Simulation summary

compound & space group & system & theory & remark & result & expt. \\
\hline
Al2B3N5 & Imm2 & - & r2SCAN & - & lowest zone-centre optic mode frequency (negative when imaginary) 258.7 1/cm; isotropic average of the lattice thermal conductivity tensor at room temperature 96.18 W/m·K; Tr(κ$_{L}$)/3 at room temperature with zero isotopic mass variance 99.95 W/m·K & - \\
Hf1 O8 Sn3 & No. 115 & -0.5% strain applied along the [001] axis & rMS-RPBEl & - & mean atomic volume 14.1 Å³ per atom & - \\
γ-copper(I) iodide & - & - & r2SCAN & - & theoretical E$_{g}$ (direct) 1.669 eV & band gap 3.1 eV (γ, direct) \\
CsKPb2O3 & C2 & - & evGW0@PBEsol & - & theoretical E$_{g}$ 2.75 eV & - \\
Ag1 C2 N2 Na1 & No. 166 & - & PET-OMAD-S (machine-learned potential) & - & mean atomic volume 17.2 Å³ per atom & Ag1 C2 N2 Na1 (C2/c): volume 17.61 Å³/atom (diffraction) \\
As1 Si2 Ti6 & No. 189 & - & PET-OMAD-S (machine-learned potential) & - & formation energy per atom -0.79 eV/atom & - \\
HOF & P212121 & - & HSE06+D3 & doubtful: two programs disagree under rVV10 & a-axis lattice constant 4.151 Å; lattice parameter c 6.062 Å & - \\
Al1 Co1 Cu1 Ta1 & No. 216 & - & HSE06 & - & theoretical E$_{g}$ (direct) 1.236 eV & - \\
Cd1 Ga1 Ni1 & No. 38 & - & r2SCAN & - & formation energy per atom -0.13 eV/atom & - \\
Ba1 P2 Pd2 Sr1 & No. 164 & - & PBEsol & - & near-Fermi-level density of states (DOS, window half-width ≈ 0.2 eV) 0.650 states/eV per atom; G$_{Hill}$ 32.24 GPa; Young's modulus E in the Hill approximation 85.19 GPa; elastic stiffness constant C$_{11}$ 146.0 GPa; elastic stiffness constant C$_{12}$ 89.56 GPa; elastic stiffness constant C$_{13}$ 41.46 GPa & - \\
Ca2 S1 Se2 Sr1 & No. 71 & - & DD-RSH-CAM & - & theoretical E$_{g}$ 3.76 eV & - \\
Au1 Br1 Ca2 O2 & No. 166 & - & BEEF-vdW & - & formation energy per atom -2.19 eV/atom & - \\
Ag2 S3 Se1 Si1 Sr1 & No. 1 & cell parameters taken from BaAg$_{2}$SiS$_{3}$Se & PET-OMAD-S (machine-learned potential) & - & lowest zone-centre optic mode frequency (negative when imaginary) 40.97 1/cm & - \\
MgSnO$_{3}$ (magnesium metastannate) & No. 11 & under biaxial strain of -1.5% in the (001) plane & rVV10 & - & E(ε) − E(0) 2.679 meV per atom; direction-averaged in-plane stress σ$_{ip}$ (positive for tension) -2.064 GPa & - \\
Ag1 Ba1 Pd2 Sr1 & No. 5 & - & r2SCAN & - & near-Fermi-level density of states (DOS, window half-width ≈ 0.4 eV) 0.367 states/eV per atom; highest phonon frequency at q = 0 for the cell used in the calculation 145.9 1/cm; enthalpy of mixing ΔH$_{mix}$ from the Immm end members Sr$_{2}$Pd$_{2}$Ag and Ba$_{2}$Pd$_{2}$Ag 6.087 meV per atom & - \\
alpha-arsenic telluride & No. 12 & under biaxial strain of -2% in the (001) plane & HSE06+D3 & - & lowest zone-centre optic mode frequency (negative when imaginary) 37.59 1/cm & - \\
C2 Si1 V1 W2 & No. 38 & - & r2SCAN+SOC & doubtful: it includes the strain energy of another functional's geometry & formation energy per atom -0.09 eV/atom & - \\
Ag2 Al1 Ga1 O4 & No. 82 & - & GAM & - & effective mass of electrons 0.28 m₀ & - \\
Al1 Ga3 In1 P5 & No. 160 & - & LDA & doubtful: it includes the strain energy of another functional's geometry & formation energy per atom -0.38 eV/atom & - \\
ordered Sc$_{0.25}$Al$_{0.75}$N & No. 156 & under biaxial strain of -2% in the (0001) plane & r2SCAN & - & E(ε) − E(0) 11.51 meV per atom; direction-averaged in-plane stress σ$_{ip}$ (positive for tension) -8.133 GPa & - \\
Al2 Mo1 & No. 65 & - & PBEsol & without LO-TO splitting & highest-frequency Γ mode without LO–TO splitting 412 1/cm & - \\
In1 Pt1 Zr1 & No. 216 & - & r2SCAN & - & lowest zone-centre optic mode frequency (negative when imaginary) 138.7 1/cm; isotropically averaged linear thermal expansion coefficient (TEC) at room temperature 7.966 ppm/K; Grüneisen constant γ at room temperature 1.662 & - \\
WZnAl2 & I-4m2 & +1% biaxial strain in the (001) plane & SOGGA & - & near-Fermi-level density of states (DOS, window half-width ≈ 0.2 eV) 0.142 states/eV per atom; E(ε) − E(0) 3.156 meV per atom; direction-averaged in-plane stress σ$_{ip}$ (positive for tension) 3.606 GPa & - \\
ordered AlAs$_{0.25}$Sb$_{0.75}$ & No. 38 & - & PBEsol & - & lowest zone-centre optic mode frequency (negative when imaginary) 46.07 1/cm; isotropic average of the lattice thermal conductivity tensor at room temperature 28.55 W/m·K; Tr(κ$_{L}$)/3 at room temperature with zero isotopic mass variance 29.00 W/m·K & - \\
Pt1 W4 & No. 166 & - & PET-MAD-S 1.6 (machine-learned potential) & - & formation energy per atom 0.10 eV/atom & - \\
Cs1 O8 Rb1 Sr1 Te2 & No. 160 & - & HSE06 & - & theoretical E$_{g}$ (direct) 4.665 eV & - \\
Cu3Si2 & R-3m & - & r2SCAN & - & lowest zone-centre optic mode frequency (negative when imaginary) 89.40 1/cm & - \\
BaAl2O4 & Ama2 & - & HSE06 & - & theoretical E$_{g}$ 5.59 eV & BaAl2O4 (P63): band gap 5.8 eV (approximate) \\
Cs3AuCl2 & I4/mmm & - & PBEsol & - & formation energy per atom -1.39 eV/atom & - \\
Al3 Fe2 Ru1 & No. 123 & - & PBEsol & - & total magnetic moment per atom 0.27 μB/atom & - \\
C2 Ta1 Y1 & No. 166 & - & TM & - & near-Fermi-level density of states (DOS, window half-width ≈ 0.2 eV) 0.168 states/eV per atom; avg. Fermi velocity v$_{F}$ 5.359 10⁵ m/s & - \\
Sn2GeSi & Fmm2 & -1.5% biaxial strain in the (100) plane, other dimensions held & PBEsol & - & near-Fermi-level density of states (DOS, window half-width ≈ 0.2 eV) 0.115 states/eV per atom; E(ε) − E(0) 4.675 meV per atom; direction-averaged in-plane stress σ$_{ip}$ (positive for tension) -1.746 GPa & - \\